First-principles data

AlCoCuTi (space group P4mm) / GGA-PBEsol / ΔHf: -0.4 eV per atom
Al₆Cu (space group R-3) / PET-MAD-S 1.6 (machine-learned potential) / ΔHf: 0.0 eV per atom
GeSi₃W₂ (space group P4mm) / PET-MAD-S 1.6 (machine-learned potential) / ΔHf: -0.2 eV per atom
Cu₂HfIn (space group Fm-3m) / GGA-PBEsol / ΔHf: -0.2 eV per atom
Cu₂Sc (space group I4/mmm) / r²SCAN / ΔHf: -0.3 eV per atom
thallium indium disulfide-III / r²SCAN (remark: doubtful: it includes the strain energy of another functional's geometry) / ΔHf: -0.7 eV per atom
CHfNTa (space group P3m1) / revPBE / ΔHf: -1.0 eV per atom
BaCd₂Sb₂ (space group P-3m1) / MS2 (remark: doubtful: it includes the strain energy of another functional's geometry) / ΔHf: -0.6 eV per atom
AgCu₂Ir (space group P3m1) / PET-OMAD-S (machine-learned potential) / ΔHf: 0.2 eV per atom
AlB₃N₄ (space group P-43m) / GGA-PBEsol / ΔHf: -1.1 eV per atom
HfMoN₂ (space group P-6m2) / PET-OMAD-S (machine-learned potential) / ΔHf: -1.1 eV per atom
Ge₂LaSi₂ (space group P-3m1) / r²SCAN / ΔHf: -0.2 eV per atom
A15 V3Pt (space group Pm-3n) / r²SCAN / ΔHf: -0.5 eV per atom
C₃Ti₂V (space group I4/mmm) / LDA / ΔHf: -0.8 eV per atom
L12 CuPt₃ (space group Pm-3m) / r²SCAN / ΔHf: -0.1 eV per atom
SnMoSe4 (space group I-4) / GGA-PBEsol / ΔHf: -0.2 eV per atom
rock-salt magnesium selenide / PBE+D3 / ΔHf: -1.3 eV per atom [measured: formation enthalpy -272 kJ/mol (NaCl type (B1), 298 K)]
ruthenium disulfide (space group P4₂/mnm) / r2SCAN+D3(BJ) / ΔHf: -0.5 eV per atom [measured: RuS2 (Pa-3): formation enthalpy -47 kcal/mol (298 K)]
MoPt2-type Pt₂V (space group Immm) / LDA / ΔHf: -0.6 eV per atom [measured: formation enthalpy -111.6 kJ/mol (direct synthesis calorimetry at 1473 K)]
HfN₂Ti (space group P-6m2) / r²SCAN / ΔHf: -1.8 eV per atom
Ir₃Zr (space group P6₃/mmc) / PET-OMat-S (machine-learned potential) / ΔHf: -0.7 eV per atom
ZnAlInSe4 (space group I-4) / rev-vdW-DF2 / ΔHf: -0.7 eV per atom
CN₂TiW₂ (space group P-6m2) / SevenNet-0 (machine-learned potential) / ΔHf: -0.5 eV per atom
AlAsB₂P₂ (space group I-4m2) / PET-OMAD-S (machine-learned potential) / ΔHf: -0.2 eV per atom